DFT results

r2SCAN predicts that tetragonal manganese silver nitride Mn3AgN [P-4m2, no. 115] (+2% biaxial strain in the (001) plane) has a density of states within about 0.4 eV of the Fermi level of 0.540 states/eV per atom and a largest spin moment on one atom of 3.615 μB. Experimentally, unstrained Mn3AgN (Pm-3m) has an ordered moment of 3.1 μB (powder, for Mn, 4.2 K, neutron diffraction).

r2SCAN gives orthorhombic hafnium zirconium vanadium silicide HfZrV2Si4 [Pmm2, no. 25] (on the lattice of HfZrTi2Si4) a mean distance to the nearest neighbour of 2.583 Å and a mean distance from the V site to its 10 nearest neighbours of 2.728 Å.

LDA gives cubic intermetallic TaNbW4 [F-43m, no. 216] a calculated band gap of 0.0 eV.

LDA predicts that monoclinic Mg4 S1 Se2 Te1 [Cm, no. 8] has a volume of 27 Å³/atom.

MACE-MPA-0 (machine-learned potential) gives rhombohedral aluminum gallium oxide AlGaO3 [R-3, no. 148] a formation energy of -2.6 eV/atom.

SevenNet-l3i5 (machine-learned potential) gives trigonal Al1 B3 N3 P1 [P3m1, no. 156] (remark: doubtful: it includes the strain energy of another functional's geometry) a formation energy of -0.1 eV/atom.

r²SCAN+rVV10 predicts that CdCl2-type NiCl2 has a hole mass (harmonic mean over directions) of 1.178 m_e and a largest spin moment on one atom of 1.563 μB. Experimentally, it has an ordered moment of 2.11 μB (CdCl2 type, for Ni).

SCAN predicts that Se [Pm-3m] has a density of states within about 0.2 eV of the Fermi level of 0.475 states/eV per atom and a mean Fermi velocity of 16.45 10⁵ m/s.

PBEsol gives wurtzite ZnSe [P63mc] (+1.5% biaxial strain in the (0001) plane) (remark: without LO-TO splitting) a highest zone-center phonon of 212 cm-1. Experimentally, unstrained ZnSe (zinc blende, F-43m) has a highest zone-centre phonon of 205 cm⁻¹ (powder, 300 K, Raman scattering).

MACE-MPA-0 (machine-learned potential) predicts that B1 SiC has a volume of 9 Å³/atom. When SiC (R3m) is measured, the volume is 10.33 Å³/atom (diffraction).

PBEsol gives tetragonal Pb2 S1 Te1 [P4/mmm, no. 123] a formation energy of -0.4 eV/atom.

LDA predicts that hexagonal tungsten rhenium sulfide WReS4 [P-6m2, no. 187] (at 2 GPa) has a density of states within about 0.2 eV of the Fermi level of 0.564 states/eV per atom.

r2SCAN gives α-NaOH [Cmcm] (+1.5% biaxial strain in the (001) plane) (remark: doubtful) a shortest distance from Na to its first shell of neighbours of 2.278 Å.

revTPSS predicts that Hf3TiO8 [I-42m] (at 12 GPa) has a calculated smallest direct gap of 3.735 eV.

PET-OMAD-S (machine-learned potential) gives rhombohedral zirconium titanium nitride ZrTi6N7 [R-3m, no. 166] (+1.5% uniaxial strain along [1-100]) a volume of 10 Å³/atom.

PBEsol predicts that orthorhombic sodium gold oxide NaAuO [Cmme, no. 67] has a volume of 18 Å³/atom.

LDA predicts that GeSe [P63/mmc] has an elastic Debye temperature of 283.4 K.

r2SCAN gives monoclinic mercury zinc telluride HgZn5Te6 [Cm, no. 8] (-1% biaxial strain in the (100) plane) a longest distance from Te to its first shell of neighbours of 2.806 Å and a strain normal to the (100) plane of 0.600 %.

PET-OMat-S (machine-learned potential) gives AlGa3P4 [P-43m] (on the lattice of AlIn3P4) (remark: without LO-TO splitting) a highest zone-center phonon of 328 cm-1.

LDA predicts that PtCu [Pm-3m] has a formation energy of -0.1 eV/atom.

PET-MAD-S 1.6 (machine-learned potential) gives beta-PbO2 a lowest optical phonon at the zone centre (negative if imaginary) of 29.06 cm⁻¹.

PBEsol gives a freestanding sheet of titanium chromium chloride TiCrCl6 a lattice constant a of 6.088 Å, a mean distance to the nearest neighbour of 2.351 Å and a height between the outermost atoms of 2.702 Å.

PBE+U predicts that tetragonal Co1 Ge2 O7 Pb2 [P-421m, no. 113] has a lattice constant a of 8.333 Å and a lattice constant c of 5.485 Å.

PBE0@PBE predicts that tetragonal lead strontium hafnium oxide PbSrHf2O6 [P4/mmm, no. 123] has a calculated smallest direct gap of 5.356 eV.